First-principles data

| Crystal | Symmetry | System | Method | Remark | Result | measured |
|---|---|---|---|---|---|---|
| vanadium niobium boride V4NbB4 | I4/m, no. 87 | in the V4NbC4 lattice | r²SCAN | - | DOS within ~0.2 eV of EF 0.432 states/eV per atom | - |
| Ta2CB | P-3m1, no. 164 | in the Ta2CN lattice | r²SCAN | - | DOS within ~0.2 eV of EF 0.614 states/eV per atom | - |
| Y4Au3Zn | P4/mmm | - | GGA-PBEsol | - | DOS within ~0.2 eV of EF 0.643 states/eV per atom; Hill shear modulus 35.74 GPa; VRH Young's modulus 94.30 GPa; elastic tensor component C11 126.5 GPa; elastic tensor component C12 67.47 GPa; elastic tensor component C13 66.67 GPa | - |
| Ca2NiPtGa intermetallic | Imm2, no. 44 | - | r2SCAN+rVV10 | - | DOS within ~0.2 eV of EF 0.464 states/eV per atom | - |
| NiBi2 | C2/m | at 0.5 GPa | SG4 | - | DOS within ~0.2 eV of EF 0.445 states/eV per atom | - |
| L21 TiCo2Al | - | +3.6% (001) biaxial strain | r2SCAN+SOC | - | DOS within ~0.2 eV of EF 0.339 states/eV per atom; largest atomic spin magnetic moment 0.847 μ_B; largest absolute orbital contribution to an atom's magnetic moment 0.022 μ_B | unstrained TiCo2Al (Fm-3m): ordered moment 0.35 μB (for Co) |
| CaMn2Bi2 intermetallic | P-3m1, no. 164 | - | DFT-LDA | not the ground state | DOS within ~0.2 eV of EF 1.125 states/eV per atom; electron spin polarization in an energy window around EF -54.40 %; largest atomic spin magnetic moment 3.924 μ_B | ordered moment 3.85 μB (trigonal CaAl2Si2-type, for Mn, neutron diffraction) |
| EuGe2-type barium disilicide | - | - | r2SCAN+SOC | - | DOS within ~0.2 eV of EF 0.277 states/eV per atom; average band velocity magnitude at EF 5.688 10⁵ m/s | - |
| hcp magnesium metal | - | uniaxial strain ε = -2.4% along [11-20] | r²SCAN | - | DOS within ~0.2 eV of EF 0.362 states/eV per atom; average band velocity magnitude at EF 9.360 10⁵ m/s; intraband plasma frequency ωp (isotropic average) 7.327 eV; direction-averaged ρλ 10.69 10⁻¹⁶ Ω m²; elastic strain energy 2.623 meV/atom; σ (uniaxial, tension positive) -1.518 GPa | - |
| Zr2NbTiSi4 | Pm | - | HSE | - | DOS within ~0.2 eV of EF 0.376 states/eV per atom | - |
| ordered Ba0.75Ca0.25 | Pm-3m, no. 221 | - | DFT-LDA | - | DOS within ~0.2 eV of EF 1.942 states/eV per atom; average band velocity magnitude at EF 2.426 10⁵ m/s | - |
| ZnZr2Ti intermetallic | P4/mmm, no. 123 | - | N12-SX | - | DOS within ~0.2 eV of EF 0.773 states/eV per atom; average band velocity magnitude at EF 4.231 10⁵ m/s | - |
| VW intermetallic | Cmmm, no. 65 | in the TaW lattice | DFT-LDA | - | DOS within ~0.2 eV of EF 1.127 states/eV per atom; average band velocity magnitude at EF 4.173 10⁵ m/s; intraband plasma frequency ωp (isotropic average) 6.469 eV; direction-averaged ρλ 6.474 10⁻¹⁶ Ω m² | - |
| ordered Mg0.5Zn0.5Lu | P4/mmm, no. 123 | - | GGA-PBEsol | - | DOS within ~0.2 eV of EF 0.941 states/eV per atom; average band velocity magnitude at EF 2.640 10⁵ m/s; Hill shear modulus 27.57 GPa; VRH Young's modulus 70.89 GPa; elastic tensor component C11 84.95 GPa; elastic tensor component C12 40.75 GPa | - |
| rutile-type iridium dioxide | - | uniaxial strain ε = -2% along [100] | GGA-PBEsol | - | DOS within ~0.2 eV of EF 0.474 states/eV per atom; elastic strain energy 1.239 meV/atom; σ (uniaxial, tension positive) -1.874 GPa | - |
| MgLaScIn intermetallic | F-43m, no. 216 | - | WC | - | DOS within ~0.2 eV of EF 0.838 states/eV per atom; average band velocity magnitude at EF 2.560 10⁵ m/s | - |
| CeIrPt intermetallic | Imma, no. 74 | - | r2SCAN+SOC | - | DOS within ~0.2 eV of EF 1.390 states/eV per atom | - |
| NiPdZn5 intermetallic | P4/mmm, no. 123 | - | GGA-PBEsol | - | DOS within ~0.2 eV of EF 0.403 states/eV per atom | - |
| hafnium zirconium tungsten germanide HfZrW2Ge2 | I4mm, no. 107 | - | DFT-LDA | - | DOS within ~0.2 eV of EF 0.484 states/eV per atom | - |
| strontium magnesium gold silicide SrMgAu2Si2 | P-3m1, no. 164 | - | BLYP+SOC | - | DOS within ~0.2 eV of EF 0.375 states/eV per atom | - |
| BaCuAl2 intermetallic | R-3m, no. 166 | - | GGA-PBEsol | - | DOS within ~0.2 eV of EF 0.784 states/eV per atom; average band velocity magnitude at EF 4.151 10⁵ m/s; Hill shear modulus 29.89 GPa; VRH Young's modulus 74.18 GPa; elastic tensor component C11 114.2 GPa; elastic tensor component C12 26.53 GPa | - |
| magnesium cobalt nickel carbide MgCoNi2C | P4/mmm, no. 123 | - | SCAN | - | DOS within ~0.2 eV of EF 0.617 states/eV per atom | - |
| PtPd6Ag intermetallic | Fm-3m, no. 225 | in the PtPd6Cu lattice | r2SCAN+SOC | - | DOS within ~0.2 eV of EF 1.289 states/eV per atom | - |
| TaIrGa5 intermetallic | P4/mmm, no. 123 | - | r2SCAN+SOC | doubtful | DOS within ~0.2 eV of EF 0.376 states/eV per atom | - |
| CaIr2SiP | I4mm, no. 107 | in the CaCo2SiP lattice | rSCAN | - | DOS within ~0.2 eV of EF 0.306 states/eV per atom | - |
| elemental silver | - | +1.5% (110) biaxial strain | r2SCAN+D4 | - | DOS within ~0.2 eV of EF 0.258 states/eV per atom; average band velocity magnitude at EF 14.70 10⁵ m/s; intraband plasma frequency ωp (isotropic average) 9.318 eV; direction-averaged ρλ 8.534 10⁻¹⁶ Ω m²; elastic strain energy 3.527 meV/atom; average in-plane normal stress (+ tensile, − compressive) 2.408 GPa | unstrained Ag (Fm-3m): plasma energy 9.2 eV (Drude plasma energy) |
| HfPdZn2 intermetallic | F-43m, no. 216 | - | TM | - | DOS within ~0.2 eV of EF 0.391 states/eV per atom; average band velocity magnitude at EF 4.750 10⁵ m/s | - |
| Ga5N4As | R3m | - | r²SCAN | - | DOS within ~0.2 eV of EF 0.096 states/eV per atom | - |
| Ir3Cu intermetallic | R-3m, no. 166 | - | GGA-PBEsol | - | DOS within ~0.2 eV of EF 0.795 states/eV per atom; average band velocity magnitude at EF 5.568 10⁵ m/s | - |
| calcium rhodium arsenide CaRhAs | P-6m2, no. 187 | - | r²SCAN | - | DOS within ~0.2 eV of EF 0.712 states/eV per atom; average band velocity magnitude at EF 4.709 10⁵ m/s; intraband plasma frequency ωp (isotropic average) 5.681 eV; bare in-plane plasma frequency ωp,ab 6.695 eV; intraband plasma energy for polarisation parallel to the c axis 2.679 eV; direction-averaged ρλ 10.18 10⁻¹⁶ Ω m² | - |
| MoTeS4 | P2/m, no. 10 | +1% (100) biaxial strain | OFR2 | - | DOS within ~0.2 eV of EF 0.225 states/eV per atom; electron spin polarization in an energy window around EF 99.03 %; largest atomic spin magnetic moment 1.813 μ_B | - |
| Ga2Al2N3Sb | Cm, no. 8 | - | SOGGA | - | DOS within ~0.2 eV of EF 0.193 states/eV per atom | - |